Calculated properties

Calculations on demicheleite-(Cl) (BiSCl) (ε_biax = -1% in the (001) plane) with PBE0@PBE yield a calculated lowest direct band-gap energy E_dir of 3.345 eV. When unstrained BiSCl (Pnma) is measured, the band gap is 1.89 eV (experimental value quoted from Springer Materials). With PBE+D3(BJ), we obtain for CdSnBr6 (space group R3) a me* of 0.56 m0. With DFT (r2SCAN), we obtain for CoZnV2O7 (space group C2) a maximum atom-resolved spin moment of 2.630 Bohr magnetons. With DFT (PBE), we obtain for α-quartz SiO2 ((0001) plane strained biaxially by +2%, remaining dimensions unchanged) a strain energy Es of 2.003 meV/atom and an average in-plane stress (tensile positive) of 1.457 GPa. With PW91, we obtain for BaZrS3 (space group P3m1) (remark: doubtful: it includes the strain energy of another functional's geometry) a formation energy from the elements of -1.6 eV/atom. With DFT (r2SCAN), we obtain for Eu3CoO4 (space group Pm-3m) a net magnetization of 2.8 μB per atom. With PET-OMAD-S+D3(BJ) (machine-learned potential), we obtain for BaB6 (space group Pm-3m) (ε_biax = -1.2% in the (110) plane) a strain energy Es of 3.607 meV/atom and an average in-plane stress (tensile positive) of -4.560 GPa. With DFT (PBE), we obtain for Nb2WMoO8 (space group C2/m) (ε_biax = +1.6% in the (100) plane) a net magnetization of 0.1 μB per atom. Calculations on AlNbO2Se2 (space group Cmmm) with PET-OMat-S (machine-learned potential) yield a mean atomic volume of 16 Å^3/atom. With PET-MAD-S 1.6 (machine-learned potential), we obtain for Ta4CN (space group P31m) an incompressibility of 254 GPa. Calculations on Cu6SnSb (space group Pmm2) with BLYP (remark: doubtful: it relaxed to a cell whose proportions differ from the given one's by over 8%) yield a mean atomic volume of 16 Å^3/atom. With PET-OMat-S (machine-learned potential), we obtain for KAgVF6 (space group F-43m) an incompressibility of 36 GPa. With DFT (PBEsol), we obtain for RuSe2 (space group Pnnm) (uniaxially strained by -2.4% along [010], zero transverse strain) a nearest-neighbor distance averaged over all atoms of 2.404 Å, a minimum distance from Ru to its nearest neighbors of 2.404 Å and a longest Ru–X distance (X = first-shell neighbor) of 2.444 Å. Calculations on Sn3N4 (space group P31c) with DFT (PBEsol) (remark: doubtful: the gap is so narrow that the bands may be inverted) yield a hole effective mass mh* harmonically averaged over directions of 1.492 m0. With SCAN, we obtain for CsMoF3 (space group Pm-3m) (on the lattice of CsMnF3) a net magnetization of 0.0 μB per atom. Calculations on WVO4 (space group Cmmm) (-1% uniaxial strain parallel to [010]) with DFT (PBE) yield a net magnetization of 0.4 μB per atom.